Compound & Space group & System & Theory & Result & measured \\
\hline
MnRhSnTi & F$\bar{4}$3m, #216 & with the lattice vectors of TiMnRhGe & SCAN & calculated minimum vertical band gap 0.572 eV & - \\
chlorine azide & Cmc2$_1$, #36 & P = 2 GPa & r2SCAN+D3(BJ) & calculated minimum vertical band gap 2.315 eV & - \\
ordered Si$_{0.5}$Ge$_{0.5}$ & Cm, #8 & - & TASK & calculated minimum vertical band gap 1.607 eV & - \\
GeSi$_2$ & I4$_1$/amd, #141 & +1.6% isotropic strain within the (001) plane & HSEsol & calculated minimum vertical band gap 0.728 eV & - \\
AlGeKO$_4$ & I$\bar{4}$, #82 & with the lattice vectors of KAlSiO$_4$ & HSE & calculated minimum vertical band gap 6.192 eV & - \\
baddeleyite-type NOTa & - & - & DD-r2SCANH & calculated minimum vertical band gap 3.463 eV & smallest direct gap 2.67 eV (powder, optical) \\
AgGaMgSe$_3$ & Cm, #8 & - & HSE & calculated minimum vertical band gap 1.341 eV & - \\
CdO$_2$S$_2$Zn$_3$ & C2, #5 & - & vdW-DF-cx & calculated minimum vertical band gap 0.867 eV & - \\
AsBi$_2$Mg$_4$O$_{12}$P & Amm2, #38 & - & optB88-vdW & calculated minimum vertical band gap 3.681 eV & - \\
silver aluminate & P6$_3$/mmc, #194 & +1.5% isotropic strain within the (11$\bar{2}$0) plane & WC & calculated minimum vertical band gap 2.208 eV & - \\
MgHgS2 & R3m & - & HSE & calculated minimum vertical band gap 1.718 eV & - \\
AsCd$_4$P$_2$Rb & R$\bar{3}$m, #166 & +1.5% biaxial strain in (0001), no Poisson relaxation & r2SCANh & calculated minimum vertical band gap 0.626 eV; energy relative to the unstrained structure 4.573 meV atom⁻¹; average in-plane stress (tensile positive) 1.813 GPa & - \\
AlB$_2$GaN$_4$ & Cm, #8 & -2.4% isotropic strain within the (100) plane & WC & calculated minimum vertical band gap 3.973 eV & - \\
GeK$_2$MgS$_4$ & I$\bar{4}$2m, #121 & - & HSE & calculated minimum vertical band gap 4.112 eV & - \\
CdHg$_3$Se$_6$Zn$_2$ & P3m1, #156 & with the lattice vectors of CdHg$_3$Zn$_2$S$_6$ & HSE & calculated minimum vertical band gap 0.874 eV & - \\
PBiO5 & C2/c & - & TM & calculated minimum vertical band gap 1.238 eV & - \\